Simulation summary

rhombohedral Co₇P₂₅ [R3̄, No. 148] by r2SCAN -> energy of formation -0.40 eV/atom
orthorhombic Rh₂InSb [Pmn2₁, No. 31] by r2SCAN -> net moment 0.00 μB/atom
monoclinic Li₉Fe₆V(PO₄)₈ [Pm, No. 6] by r2SCAN+U -> bulk modulus 96 GPa
monoclinic YMoSbO₇ [P2₁/c, No. 14] by r2SCAN+rVV10 -> net moment 0.00 μB/atom
TiV3Co2AlB12 [Imm2], compare: mixture by LDA -> volume in LDA 7.64 Å³ per atom, formation energy in LDA -0.672 eV per atom
cubic Mn₃Be₃C [Fd3̄m, No. 227], (111) surface plane by r2SCAN -> surface energy 2.09 J/m2
orthorhombic Cu₄MnFe₃In₈O₂₀ [Pmm2, No. 25] by r2SCAN+U -> shear modulus 46 GPa, Young's modulus 127 GPa
monoclinic ZnNbN [Pm, No. 6] by r2SCAN -> volume 12.2 Å³/atom
rhombohedral SrSiF₆ [R3̄, No. 148] by G0W0 with the Bethe-Salpeter equation (from r2SCAN) (remark: estimated for the indirect exciton, with the direct one at 11.24 eV) -> theoretical optical gap by G0W0 and the Bethe-Salpeter equation 11.03 eV
orthorhombic SiS₂, (110) surface plane by r2SCAN -> surface energy 0.03 J/m2
tetragonal CoZn₂In [P4̄2₁m, No. 113] by r2SCAN -> energy of formation -0.01 eV/atom
TmTe [P-6m2] by r2SCAN (remark: 4f moments left out) -> largest atomic moment 0.29 μB, magnetisation 0.17 T, size of the spin polarisation at Fermi level 12 %, lead of parallel spins over the best other order 5 meV per magnetic atom
monoclinic CrCo₃P₂ [P2₁/m, No. 11] by r2SCAN -> density 7.27 g/cm³, energy above competing phases -8 meV/atom, cohesive energy 4.59 eV/atom, states at Fermi level 0.14 per eV per atom
Rb2HgSnTe4 [I-42m] by r2SCAN+rVV10 -> volume 36.0 Å³/atom; vs experiment: volume = 35.31 Å³/atom (100 K, diffraction)
BaMn2Sb2 [I4/mmm], (116) surface by r2SCAN -> surface energy 0.60 J/m2
rhombohedral Ga₂GeSi₂Te₃ [R3m, No. 160] by rev-vdW-DF2 -> net moment 0.00 μB/atom
orthorhombic Sr₄Ca₂PbSnO₂ [Cmmm, No. 65] by r2SCAN+rVV10 -> energy of formation -1.73 eV/atom
orthorhombic Rb₂ZnSb₂Te₅ [Pnma, No. 62] by HSEsol -> energy of formation -0.58 eV/atom
rhombohedral CrGeV₂O₆ [R3, No. 146] by r2SCAN+rVV10 (remark: the magnetic order is undecided) -> net moment 0.00 μB/atom
tetragonal BaAu₃GaS₄ [I4₁/acd, No. 142] by r2SCAN -> energy of formation -0.82 eV/atom
trigonal ZnPtS₂ [P3̄m1, No. 164] by r2SCAN+rVV10 -> density 7.00 g/cm³, energy above competing phases 276 meV/atom, cohesive energy 3.96 eV/atom, states at Fermi level 0.06 per eV per atom
triclinic Tl₂Re₃Cl₁₈ [P1, No. 1], (010) surface plane by r2SCAN+rVV10 (remark: may be polar) -> surface energy 0.15 J/m2
tetragonal Ti₃PtP₂ [P4̄m2, No. 115] by r2SCAN+rVV10 -> volume 14.7 Å³/atom
monoclinic Ge₂WO₅ [Cc, No. 9] by r2SCAN+rVV10 -> net moment 0.00 μB/atom
BiFeO3 [P213] by r2SCAN+U -> bulk modulus 100 GPa; vs experiment: BiFeO3 (R3c): bulk modulus = 100 GPa (powder, synchrotron XRD in a diamond anvil cell at room temperature)
hexagonal MgCr₂ZrTe₅ [P6̄m2, No. 187] by r2SCAN+rVV10 -> density 5.72 g/cm³, energy above competing phases 265 meV/atom, cohesive energy 3.58 eV/atom, states at Fermi level 0.18 per eV per atom
Mg3Sb2 [P42/nmc], (101) surface by r2SCAN -> ionization energy 4.37 eV; vs experiment: Mg3Sb2 (P-3m1): ionisation energy = 3.8 eV (photoemission threshold)
tetragonal KSr₂LaFe₂Os₂O₁₂ [P4/mmm, No. 123] by r2SCAN+U -> largest atomic moment 3.85 μB, magnetisation 0.00 T, lead of parallel spins over the best other order -226 meV per magnetic atom
monoclinic Cu₂ZnMn(AsO₄)₂ [C2/m, No. 12] by r2SCAN+U -> net moment 0.00 μB/atom
monoclinic BaB₃C₂N [C2, No. 5] by HSE06 -> strongest infrared line in HSE06 1278 cm⁻¹, strength of the strongest infrared line in HSE06 3394 km/mol per formula unit, strength per volume of all the infrared lines in HSE06 84.82 km/mol per Å³, share of the strongest infrared line in the strength of all, in HSE06 43 %, highest vibration at Γ, without the longitudinal shift, in HSE06 1286 cm⁻¹
orthorhombic Ag₄NiTe₄ [Immm, No. 71] by r2SCAN+rVV10 -> volume 22.0 Å³/atom
rhombohedral PbSnS₂ [R3̄m, No. 166] by r2SCAN+rVV10 -> density 6.42 g/cm³, energy above competing phases 53 meV/atom, cohesive energy 3.73 eV/atom, states at Fermi level 0.00 per eV per atom; vs experiment: PbSnS2 (teallite, Pnma): density = 6.36 g/cm³ (measured specific gravity)